DFT results

Within revPBE+D3, Cu<sub>12</sub>Sb<sub>4</sub>S<sub>13</sub> (I-43m, #217) is found to have a magnetization M of 0.00 μB/atom. Within vdW-DF2, sylvanite AgAuTe<sub>4</sub> is found to have a second-order elastic constant C<sub>33</sub> of 56.7 GPa, a second-order elastic constant C<sub>44</sub> of 10.2 GPa and a second-order elastic constant C<sub>66</sub> of 15.5 GPa. PbFeO(BO<sub>3</sub>) (Pnma, #62) was studied in B3LYP, where its second-order elastic constant C<sub>33</sub> equals 95.9 GPa, its second-order elastic constant C<sub>44</sub> equals 58.9 GPa and its second-order elastic constant C<sub>66</sub> equals 45.1 GPa. hcp Sc was studied in r2SCANh, where its second-order elastic constant C<sub>33</sub> equals 137 GPa, its second-order elastic constant C<sub>44</sub> equals 38.8 GPa and its second-order elastic constant C<sub>66</sub> equals 36.4 GPa. Experiment gives it a C33 of 106.2 GPa (single crystal, 300 K), a C44 of 27.7 GPa (α, hcp, 300 K) and a C66 of 29.8 GPa (hcp, 300 K). K<sub>2</sub>Sn<sub>2</sub>S<sub>5</sub> (C2/c, #15) (at the r2SCAN+rVV10 geometry) was studied in DD-r2SCANH with spin-orbit coupling, where its theoretical band gap equals 2.99 eV. As measured, it has a band gap of 2.36 eV (monoclinic). Within vdW-DF2, ilmenite-type CoTiO<sub>3</sub> is found to have a V/N of 11.0 A^3/atom. In the lab, it shows a volume of 10.31 Å³/atom (diffraction). orthorhombic Ba<sub>2</sub>YCu<sub>3</sub>O<sub>7</sub> was studied in optB86b-vdW, where its magnetization M equals 0.00 μB/atom. LaV<sub>2</sub>Al<sub>20</sub> (Fd-3m, #227) was studied in r2SCAN+D4, where its V/N equals 16.4 A^3/atom. Measurements on LaV2Al20 (Fd-3m) find a volume of 16.99 Å³/atom (293 K, diffraction). Within PET-OMat (a learned potential that was trained on PBE), at its own relaxed structure and not DFT's, L12 ScAl<sub>3</sub> is found to have a V/N of 17.3 A^3/atom. BiTeI (P3m1, #156) was studied in DFT-PBE (remark: without LO-TO splitting), where its highest optical phonon frequency at Γ equals 145 cm-1. Experimentally, it has a highest zone-centre phonon of 150 cm⁻¹ (trigonal layered ambient-pressure phase, single crystal, polarised Raman spectroscopy). Within PBEsol+U, rock-salt TmTe (Fm-3m) (4f electrons in the valence) is found to have an optical dielectric constant of 9.40. Measurements on TmTe (Fm-3m) find an electronic permittivity of 4.5. ReB4 (P63/mmc) was studied in rev-vdW-DF2, where its V/N equals 8.0 A^3/atom. spinel-type K<sub>2</sub>Zn(CN)<sub>4</sub> was studied in hybrid DFT (HSE06), where its theoretical band gap equals 7.86 eV. Cs2ZnGe3S8 (P21/c) was studied in revPBE (remark: it relaxed far from the starting structure), where its V/N equals 33.9 A^3/atom. In experiments on it, the volume is 27.55 Å³/atom (293 K, diffraction). BaAg<sub>2</sub>SnS<sub>4</sub> (I222, #23) was studied in rVV10, where its ΔE<sub>f</sub> equals -0.82 eV atom⁻¹. rock-salt LaS was studied in r2SCAN0, where its lattice constant a equals 5.872 angstrom. Experimentally, LaS (Fm-3m) has a = 5.854 Å (cubic).